Computed values

| Compound | Symmetry | Theory | Volume [Å³/atom] | lab value |
|---|---|---|---|---|
| KVO3 | Pbcm | HSE06 hybrid DFT | 16.3 | volume 15.87 Å³/atom (diffraction) |
| KLiCdTe2 | I-4m2 | r2SCAN+rVV10 | 30.6 | - |
| IrSb6O12 | R-3 | r2SCAN meta-GGA | 15.9 | - |
| Mg2MnNb2O8 | C2/c | r2SCAN+U | 11.4 | - |
| SiSe2 | I-42d | HSE06+D3 | 24.2 | SiSe2 (Ibam): volume 28.25 Å³/atom (diffraction) |
| Hf3Se2 | I4/mmm | optB86b-vdW | 20.9 | - |
| Zr2Fe3Si | P63/mmc | r2SCAN meta-GGA | 14.6 | - |
| Rb2Te5 | C2/m | HSEsol | 38.3 | - |
| ZnAl2GeN4 | I-42m | r2SCAN+rVV10 | 10.8 | - |
| Tl2Nb3Cl9 | C2/m | r2SCAN+rVV10 | 25.0 | - |
| AgCuAl2S4 | I-42m | HSE06 hybrid DFT | 19.9 | - |
| Y3Ag2Ga9 | Immm | r2SCAN meta-GGA | 18.9 | - |